Calculated properties

We ran DFT (r2SCAN) on CuMn₂PN₄ [I4̄2m] and found that its calculated density is 5.02 g/cm³, its decomposition energy (negative if stable) is 129 meV/atom, its E_coh is 4.49 eV/atom and its density of states at the Fermi level is 0.24 per eV per atom.
We ran DFT (r2SCAN) on NbNBr [Pmmn] and found that its calculated density is 5.08 g/cm³, its decomposition energy (negative if stable) is 10 meV/atom, its E_coh is 5.34 eV/atom and its density of states at the Fermi level is 0.24 per eV per atom.
When YPtIn [P6̄2m] is calculated with DFT (r2SCAN), the calculated bandgap is 0.0 eV. Experimentally, YPtIn (P-62m) has a band gap of 0 eV (a metal, no gap).
We ran DFT (r2SCAN) on Li2NdSb2 [P4/nmm] and found that its formation energy is -0.9 eV/atom.
When lanarkite-type lead oxymolybdate is calculated with DFT (PBE), the calculated density is 6.57 g/cm³, the decomposition energy (negative if stable) is -20 meV/atom and the E_coh is 5.15 eV/atom. Experiment gives it a density of 7.1 g/cm³ (single crystal).
We ran hybrid DFT (HSE06) on Ca₇SiSb₂O₂ [I4/mmm] and found that its calculated bandgap is 0.9 eV.
We ran r2SCAN+rVV10 on Na₄SiSe₄ [P4₂/nmc] and found that its total magnetic moment per atom is 0.0 Bohr magnetons per atom.
We ran DFT (r2SCAN) on Li2CoH7 [P42nm] and found that its calculated density is 1.94 g/cm³ and its E_coh is 2.64 eV/atom.
When delafossite YCuO₂ [R3̄m] is calculated with DFT (r2SCAN), the calculated min. direct gap is 2.95 eV.
We ran DFT (r2SCAN) on Mg2FeRh3S8 [R3m] and found that its largest atomic magnetic moment is 3.49 Bohr magnetons, its magnetic polarization J is 0.00 T and its FM stabilisation energy against the most favourable competing order is -15.5 meV per magnetic atom.
When La₃Cu₃Sb₄ [I4̄3d] (gap: HSE06, wavelength: 589, thickness: 500) is calculated with DFT (r2SCAN), the calculated Kane energy E_P of the lowest direct interband transition is 0.36 eV.
When KNiCuP2 [P4/nmm] is calculated with DFT (r2SCAN), the formation energy is -0.4 eV/atom.
We ran DFT (r2SCAN) on Mn₃Fe₂O₈ [C2/m] and found that its largest atomic magnetic moment is 3.42 Bohr magnetons, its magnetic polarization J is 0.00 T and its FM stabilisation energy against the most favourable competing order is -241 meV per magnetic atom.
When Fe₂PdSi [F4̄3m] is calculated with DFT (r2SCAN), the formation energy is -0.2 eV/atom.
When V₂OBr₂ [P3̄m1] is calculated with r2SCAN+rVV10, the largest atomic magnetic moment is 2.09 Bohr magnetons, the magnetic polarization J is 0.00 T and the FM stabilisation energy against the most favourable competing order is -353 meV per magnetic atom.
When lutetium oxide iodide (LuOI) [R3̄m] is calculated with r2SCAN+rVV10, the calculated density is 7.92 g/cm³, the decomposition energy (negative if stable) is 67 meV/atom and the E_coh is 5.85 eV/atom.